| formula | space group | system | functional | volume [Å³ per atom] | measured |
|---|---|---|---|---|---|
| CuAuS<sub>4</sub>Cl<sub>2</sub> | C2, No. 5 | - | vdW-DF3-opt2 | 23.3 | - |
| BaZnGeSi<sub>2</sub> | I-4m2, No. 119 | - | r2SCAN+SOC | 21.3 | - |
| Hf<sub>3</sub>TaC<sub>4</sub> | I4/mmm, No. 139 | - | PET-OMat-S (machine-learned potential) | 12.1 | - |
| Mg<sub>4</sub>ZnS<sub>5</sub> | I4/m, No. 87 | - | PBEsol | 17.1 | - |
| In<sub>2</sub>Ga<sub>2</sub>S<sub>3</sub>Se | P3m1, No. 156 | P = 4.5 GPa | rVV10 | 23.2 | - |
| V<sub>5</sub>Mo | P-3m1, No. 164 | under biaxial strain of -1.2% in the (0001) plane | r2SCAN | 13.5 | - |
| BP (boron phosphide) | P6<sub>3</sub>/mmc, No. 194 | - | PET-OMat-S (machine-learned potential) | 10.4 | BP (F-43m): volume = 11.68 Å³/atom (diffraction) |
| BiSb<sub>3</sub>S<sub>4</sub>Se<sub>2</sub> | Cm, No. 8 | - | rVV10 | 26.6 | - |
| CdZnSeTe | P3m1, No. 156 | - | r2SCAN+D3(BJ)+SOC | 28.2 | - |
| CoPt<sub>8</sub> | I4/mmm, No. 139 | P = 15 GPa | HSEsol | 13.9 | - |
| MgAgF<sub>4</sub> | I4/mcm, No. 140 | - | HSE06 | 11.8 | - |
| BaCaSnSb2 | Cmc21 | - | r2SCAN | 35.9 | - |
| Nb2P3 | P-6m2 | - | rev-vdW-DF2 | 16.8 | - |
| Li2AcAlTe2SeS | Cm | - | PBEsol | 24.5 | - |
| Ti<sub>3</sub>O | R-3c, No. 167 | - | LDA | 12.9 | Ti3O (P-31c): volume = 13.72 Å³/atom (diffraction) |
| TiCuGa<sub>2</sub> | C2/m, No. 12 | - | PET-OMat-S (machine-learned potential) | 14.6 | - |
| Cd3STe2 | Imm2 | - | PBEsol+D3(BJ) | 30.1 | - |
| In4Al3Sb6As | R3m | - | HSE12 | 31.4 | - |
| Mg2SnSiN4 | I-42m | at 8 GPa | r2SCAN | 11.5 | - |
| RbCrS<sub>2</sub> | R3m, No. 160 | under biaxial strain of +2% in the (10-10) plane | PBEsol0 | 21.4 | - |
| Ag<sub>5</sub>Sn | C2, No. 5 | under biaxial strain of -2% in the (100) plane | PBEsol | 17.3 | - |
| K<sub>5</sub>AuAs<sub>2</sub> | R-3m, No. 166 | - | MACE-MPA-0+D3(BJ) (machine-learned potential) | 30.1 | K5AuAs2 (P63/mmc): volume = 34.15 Å³/atom (diffraction) |
| Cu<sub>2</sub>Al<sub>3</sub> | P-3m1, No. 164 | -1% [11-20] uniaxial strain | PET-MAD-S 1.6 (machine-learned potential) | 14.5 | - |
| TiMo<sub>4</sub> | R-3m, No. 166 | - | HSE06 | 15.4 | - |